[MACE-MPA-0 (machine-learned potential)] trigonal Pb6S5Se [P-3m1]: G_Hill = 24.32 GPa, Hill-averaged Young's modulus = 62.53 GPa, elastic stiffness coefficient c11 = 79.30 GPa, elastic stiffness coefficient c12 = 28.32 GPa, elastic stiffness coefficient c13 = 38.32 GPa, elastic stiffness coefficient c33 = 69.59 GPa
[GFN1-xTB (tight binding)] wurtzite SiGe [P63mc]: vL (polycrystal) = 5.918 km s⁻¹, transverse acoustic velocity vT in polycrystalline form = 3.249 km s⁻¹, Debye temperature from elastic constants = 378.4 K
[TASK] tetragonal HgSeTe2Zn2 [I-4m2]: computed E_gap = 1.32 eV
[PBE] rutile germanium dioxide, started as Pnnm: mass density = 5.938 g/cc, average nearest-neighbor distance = 1.901 Å, lattice parameter a = 4.486 Å, lattice parameter c = 2.908 Å, shortest Ge–X distance (X any atom) = 1.901 Å [experiment: density 6.239 g/cm³ (tetragonal, 298 K), a = 4.395, c = 2.86 Å (X-ray diffraction)]
[PBE] cubic LaAlO3 [Pm-3m], -1.5% uniaxial strain along [110]: mass density = 6.428 g/cc, average nearest-neighbor distance = 2.054 Å, minimum distance from Al to its nearest neighbors = 1.897 Å, d_max from Al to its first coordination shell = 1.920 Å, average transverse strain = 0.337 % [experiment: unstrained LaAlO3 (rhombohedral perovskite, R-3c): density 6.51 g/cm³]
[HSE06@PBE] tin monosulfide, nanosheet: computed Eg (direct) = 1.899 eV
[r2SCAN] tetragonal cadmium oxide [P42/mnm]: average volume per atom = 17.2 Å3/atom [experiment: CdO (Fm-3m): volume 12.95 Å³/atom (diffraction)]
[PBEsol] Y2HfZrO7 [Cm]: E_f = -3.51 eV per atom
[PBEsol] orthorhombic NbO4V [Pmma], +3% uniaxial strain along [010]: average DOS within approximately ±0.4 eV of the Fermi level = 0.429 states/eV per atom, degree of spin polarisation around EF = 48.98 %, maximum site-projected spin moment = 1.415 μB
[PET-OMat-S (machine-learned potential)] monoclinic BCoFe [Cm]: G_Hill = 123.8 GPa, Hill-averaged Young's modulus = 317.1 GPa, Voigt-Reuss-Hill Poisson ratio ν_VRH = 0.281, vL (polycrystal) = 7.191 km s⁻¹, transverse acoustic velocity vT in polycrystalline form = 3.969 km s⁻¹, Debye temperature from elastic constants = 636.6 K
[LDA] monoclinic Mo4SSe7 [Cm], +1.6% uniaxial strain along [010]: hole effective mass (harmonic mean over directions) = 0.809 m_e
[MS2] monoclinic AgCu5Sn2 [Pm] (remark: doubtful: it includes the strain energy of another functional's geometry): E_f = -0.01 eV per atom
[PBE] monoclinic Cr2N5Ti3 [C2/m], -0.8% biaxial strain in the (010) plane: net magnetization = 0.40 Bohr magnetons per atom
[PBE] hexagonal zinc sulfide [P63/mmc]: mass density = 4.809 g/cc, average nearest-neighbor distance = 2.562 Å, lattice parameter a = 3.625 Å, lattice parameter c = 5.914 Å, average Zn-site bond length (8 nearest neighbors) = 2.661 Å [experiment: ZnS (wurtzite, P63mc): density 4.1 g/cm³ (300 K)]
[PBE] nickel: average DOS within approximately ±0.2 eV of the Fermi level = 1.690 states/eV per atom, average vF = 2.850 10⁵ m/s, degree of spin polarisation around EF = -79.81 %, G_Hill = 97.32 GPa, Hill-averaged Young's modulus = 251.2 GPa, elastic stiffness coefficient c11 = 282.1 GPa [experiment: shear modulus 77 GPa (approximate), Young's modulus 200 GPa (fcc), C11 246.5 GPa (fcc)]
[PET-OMat-S (machine-learned potential)] rhombohedral Hf3N5Zr2 [R-3m]: lowest q = 0 optical phonon frequency ν_opt (minus sign if imaginary) = 79.09 1/cm